Calculated properties

r2SCAN+rVV10 gives triclinic C6H18AsCl2NSi2 in #2 a formation energy per atom of -0.33 eV/atom.

r2SCAN predicts that cubic Ni7Sc6Zn16 in #225 has a formation energy per atom of -0.38 eV/atom.

r2SCAN gives monoclinic BaNb2O7Rb2 in #12 an effective mass of electrons of 0.61 m₀.

r2SCAN gives BaGe2 in P4332 a cell volume per atom of 27.9 Å^3/atom. When BaGe2 (I41/amd) is measured, the volume is 27.93 Å³/atom (diffraction).

r2SCAN+rVV10 gives triclinic C6H16Br6N4O4Re in #2 a DOS effective mass md* of the conduction band of 3.8 m₀, a conduction band effective density of states Nc at 300 K of 1.9e+20 cm^-3, a gap to the next-higher conduction band in the same spin channel of 0.01 eV, an energy distance to the bottom of the conduction band of opposite spin of 0.47 eV, an effective mass of holes of 6.4 m₀ and a m*_DOS,h of 5.1 m₀.

r2SCAN predicts that tetragonal Al2LaPd2 in #139 has a 5d orbital population per La atom (occupied states) of 2.0, a normalized first moment of the occupied La 5d projected density of states about EF of -2.21 eV, a 4f orbital population per La atom (occupied states) of 0.1, a normalized first moment of the occupied La 4f projected density of states about EF of -1.94 eV, a 4d orbital population per Pd atom (occupied states) of 9.3 and a normalized first moment of the occupied Pd 4d projected density of states about EF of -3.57 eV.

r2SCAN gives monoclinic As6Cd2La3 in #12 a spectral reflectance R(λ) at 450 nm of 41 %, a spectral reflectance R(λ) at 550 nm of 40 %, a spectral reflectance R(λ) at 633 nm of 36 % and a spectral reflectance R(λ) at 650 nm of 36 %.

r2SCAN gives monoclinic Li3Pm2Se6Tm in #12 a DOS effective mass md* of the conduction band of 1.2 m₀, a conduction band effective density of states Nc at 300 K of 3.1e+19 cm^-3, an energy separation between the two lowest conduction bands of 0.42 eV, an effective mass of holes of 0.76 m₀, a m*_DOS,h of 1.9 m₀ and an effective density of states in the valence band at 300 K of 6.5e+19 cm^-3.

r2SCAN gives trigonal F6LiNbTl in #163 a valence-band separation Ev1 − Ev2 within the VBM spin channel of 0.00 eV.

r2SCAN+U predicts that orthorhombic Ca2MnO5Zn in #36 has an opposite-spin valence band edge below the VBM of 0.13 eV and an energy separation between the spin-up and spin-down conduction band minima of 1.29 eV.

r2SCAN gives orthorhombic Ca5MgZn6 in #71 a CIELAB lightness of 80, a CIELAB a* of 0.00, a CIELAB yellow-blue coordinate b* of -1 and a chroma in the CIE L*a*b* colour space of 1.

r2SCAN+rVV10 gives trigonal ordered Hg0.8Cd0.2Te in #156 an average partial charge on mercury by Bader partitioning of 0.18 e, an average partial charge on cadmium by Bader partitioning of 0.60 e and an average partial charge on tellurium by Bader partitioning of -0.26 e.